NiAu2 [I4/mmm], (110) surface, 4.0 Å film by DFT-PBEsol -> vacuum work function 5.44 eV
trigonal TaWN [P31m, No. 157], neutral missing N atom (site 1 of 2), 27-site supercell by DFT (r2SCAN) -> average nearest-neighbor outward relaxation at the defect site -0.036 angstrom, maximum host-atom displacement 0.098 angstrom
monoclinic Sr2Pt2In(010) slab [C2/c, No. 15], 8.9 Å thick by vdW-DF2 -> DOS near EF (about ±0.2 eV) 0.446 states/eV per atom
hexagonal ordered GaTe0.5S0.5 [P63mc, No. 186] by SCAN+rVV10 -> average electron effective mass 0.19 mₑ
trigonal Ti2V4W3(0001) slab [P-3m1, No. 164], 8.0 Å thick by r²SCAN+D3(BJ) -> vacuum work function 4.22 eV
monoclinic Sc6Sb5Se(010) slab [C2/m, No. 12], 6.1 Å thick by SOGGA -> vacuum work function 4.21 eV
orthorhombic Fe6Co6NiPd [Amm2, No. 38] by DFT (r2SCAN) -> total magnetic moment per atom 2.07 Bohr magnetons per atom
trigonal HfTaNb [P3m1, No. 156], Zr replacing Nb, 1/9 substitution by HSEsol -> DOS near EF (about ±0.4 eV) 0.920 states/eV per atom
beta-niobium subcarbide [P-31m, No. 162], Mn replacing Nb, 1/18 substitution by MACE-MPA-0 (machine-learned potential) -> substitution energy E_sub 0.93 eV
orthorhombic Ca6CuPd2Au3 [Cmmm, No. 65] by hybrid DFT (HSE06) -> calculated energy gap 0.00 eV
rhombohedral ZnCN2 (zinc cyanamide) [R-3m, No. 166], (11-20)-oriented surface, 9.7 Å thick by HSEsol -> valence band maximum below the vacuum level 6.30 eV
orthorhombic calcium titanium oxide [Pnma, No. 62], Pb replacing Ti, 1/8 substitution by DFT-PBEsol -> substitution energy E_sub 7.82 eV
orthorhombic ZrP2O7 (zirconium diphosphate) [Pnnm, No. 58], (001)-oriented surface, 10.9 Å thick by hybrid DFT (HSE06) -> surface energy 1.17 J m-2
hexagonal BaYZn2Ge2 [P63/mmc, No. 194], neutral Ba antisite on the Y site, 36-site supercell by DFT (r2SCAN) -> average nearest-neighbor outward relaxation at the defect site 0.104 angstrom, maximum host-atom displacement 0.153 angstrom
orthorhombic TaMoTe4 [Pmn21, No. 31] by MS-PBEl -> DOS near EF (about ±0.4 eV) 0.402 states/eV per atom
tetragonal RuPtNi2Al4(110) slab [P4mm, No. 99], 4.2 Å thick by DFT-PBEsol -> vacuum work function 4.91 eV
wolframite-type NiMoO4 [P2/c], Zn substituting for Ni, 1 in 4 by r²SCAN+rVV10 (remark: not the ground state) -> calculated maximum gap around the Fermi energy 1.568 eV, calculated ε(lowest unoccupied) − ε(highest occupied) 1.568 eV; vs experiment: undoped NiMoO4 (P2/c): band gap 1.7 eV (polycrystal, 295 K, optical reflectance edge)
tetragonal ScHfTi2Sb2 [I4mm, No. 107], Mo replacing Ti, 1/10 substitution by hybrid DFT (HSE06) -> DOS near EF (about ±0.4 eV) 0.529 states/eV per atom
beta1-trinickel silicide, Cr replacing Ni, 1/24 substitution by DFT (r2SCAN) -> DOS near EF (about ±0.4 eV) 0.516 states/eV per atom, DOS spin polarization near EF -10.61 %, M_tot per cell 5.29 μB, maximum atom-resolved spin moment 2.761 μB
monoclinic Mg3SeTe2(010) slab [Cc, No. 9], 20.0 Å thick by HSEsol -> calculated energy gap 3.11 eV
NbMoSi [Pnma], neutral Nb vacancy, 24-atom cell, from the pure elements by DFT (r2SCAN) -> E_f 2.95 eV
tetragonal Ir3Si [I4/mcm, No. 140] by vdW-DF2 -> calculated energy gap 0.00 eV
GeSbTe3, S replacing Te (next to 1 Ge and 2 Sb) in a sheet, 4.17% S doping by hybrid DFT (HSE06) (remark: doubtful) -> vacuum work function 5.16 eV
hexagonal Zr4AuGaN2 [P-6m2, No. 187] by DFT-PBEsol -> bulk modulus K 164 GPa